Compound & Space group & System & Functional & Remark & Result & experiment \\
\hline
Ni4Mg3In5 & P-43m & - & DFT (PBEsol) & - & VRH Poisson's ratio 0.326; polycrystalline longitudinal elastic wave velocity v$_{l}$ 4.344 km/s; shear sound speed (polycrystalline) 2.207 km/s; Θ$_{D}$ (elastic) 276.7 K & - \\
BeCd3S2Te2 & Fmm2 & - & PET-OMAD-S (machine-learned potential) & - & bulk modulus B 53 GPa & - \\
Mg2YSi2 & P4/mmm & +1.6% biaxial strain in the (001) plane, other dimensions held & HSE06 hybrid DFT & - & minimum optical phonon frequency ω$_{min}$ at the Γ point (imaginary modes negative) 135.0 cm-1 & - \\
BiAuF6 & Fm-3m & - & r2SCAN meta-GGA & doubtful: a missing or small moment may come from starting with too little spin, or none; without LO-TO splitting & highest optical phonon frequency at Γ 401 cm-1 & - \\
TlPbI$_{3}$ & #140 & - & HSE06 hybrid DFT & - & volume per atom 46.8 Å³ per atom & TlPbI3 (Cmcm): volume 40.81 Å³/atom (diffraction) \\
NaLiMgTe2 & I-4m2 & - & r2SCAN meta-GGA & - & E$_{form}$ -1.06 eV per atom & - \\
BaCd$_{2}$S$_{3}$ & #71 & - & r2SCAN meta-GGA & - & calculated lowest direct bandgap 1.435 eV & - \\
stannite Cu2CdSnSe4 & I-42m & +4.5% uniaxial strain along [001], other dimensions held & HSE06 hybrid DFT & - & calculated lowest direct bandgap 0.635 eV; E(ε) − E(0) 11.64 meV per atom; tension-positive uniaxial stress 3.162 GPa & unstrained Cu2CdSnSe4 (I-42m): band gap 0.98 eV \\
Ru$_{2}$PtNi & #65 & +2.4% equibiaxial strain in (100), other strain components zero & r2SCAN meta-GGA & - & electron-phonon coupling constant λ 0.884; electron mean free path λ (300 K) 2.421 nm & - \\
Nb$_{3}$MoS$_{5}$Se$_{3}$ & #156 & - & HSE06+D3(BJ) & - & volume per atom 18.7 Å³ per atom & - \\
CaAl$_{2}$P$_{2}$ & #166 & - & PET-OMAD-S (machine-learned potential) & - & arithmetic mean of the Voigt and Reuss shear moduli 44.82 GPa; E$_{Hill}$ 110.2 GPa; C$_{11}$ 143.3 GPa; C$_{12}$ 32.55 GPa; C$_{13}$ 35.60 GPa; C$_{33}$ 119.2 GPa & - \\
Ta2Si & P-3m1 & - & HSE06 hybrid DFT & - & volume per atom 17.5 Å³ per atom & - \\
Zr2TiS2Se4 & P-3m1 & - & HSE12s & - & calculated lowest direct bandgap 0.637 eV & - \\
ordered ZnS$_{0.4}$Te$_{0.6}$ & #44 & - & PBEsol+D3(BJ) & doubtful: it includes the strain energy of another functional's geometry & E$_{form}$ -0.49 eV per atom & - \\
Na$_{2}$CaSnBr$_{6}$ & #146 & - & r2SCAN meta-GGA & - & minimum optical phonon frequency ω$_{min}$ at the Γ point (imaginary modes negative) 48.92 cm-1; ε$_{∞}$ (isotropic average) 3.461; n$_{∞}$ (orientational average) 1.860; linear birefringence (e-ray index minus o-ray index) 0.003 & - \\
Ir3Ge & I4/mcm & - & r2SCAN meta-GGA & - & DOS near E$_{F}$ (about ±0.2 eV) 0.556 states/eV per atom; arithmetic mean of the Voigt and Reuss shear moduli 120.0 GPa; E$_{Hill}$ 318.4 GPa; C$_{11}$ 469.1 GPa; C$_{12}$ 211.6 GPa; C$_{13}$ 223.1 GPa & - \\
Cd2Hg3Te5 & R3m & -1% biaxial strain in the (0001) plane & optB88-vdW & - & E(ε) − E(0) 1.265 meV per atom; mean biaxial stress (tension positive) -0.607 GPa & - \\
In3AlTe6 & R3 & - & DFT-LDA & without LO-TO splitting & highest optical phonon frequency at Γ 232 cm-1 & - \\
MgYAlSn$_{2}$ & #156 & - & HSE06 hybrid DFT & - & calculated energy band gap 0.00 eV & - \\
CdCN$_{2}$ & #166 & - & r2SCAN+rVV10 & - & volume per atom 13.0 Å³ per atom & volume 13.10 Å³/atom (diffraction) \\
PdCuO$_{2}$ & #12 & lattice parameters set to PdAgO$_{2}$ values & vdW-DF-cx & - & DOS near E$_{F}$ (about ±0.2 eV) 0.298 states/eV per atom & - \\
AgTaO3 & C2/m & -0.8% biaxial strain in the (010) plane & r2SCAN meta-GGA & - & maximum distance from O to its first-shell neighbors 2.258 Å; lattice strain perpendicular to the (010) planes 0.821 % & - \\
Ta6NiPt3 & Amm2 & +1.5% biaxial strain in the (100) plane & HSE12s & - & calculated energy band gap 0.00 eV & - \\
AlIn$_{3}$NP$_{3}$ & #8 & - & PBE0 & - & mixing enthalpy with respect to Cm In$_{4}$NP$_{3}$ and Cm Al$_{4}$NP$_{3}$ -35.43 meV per atom & - \\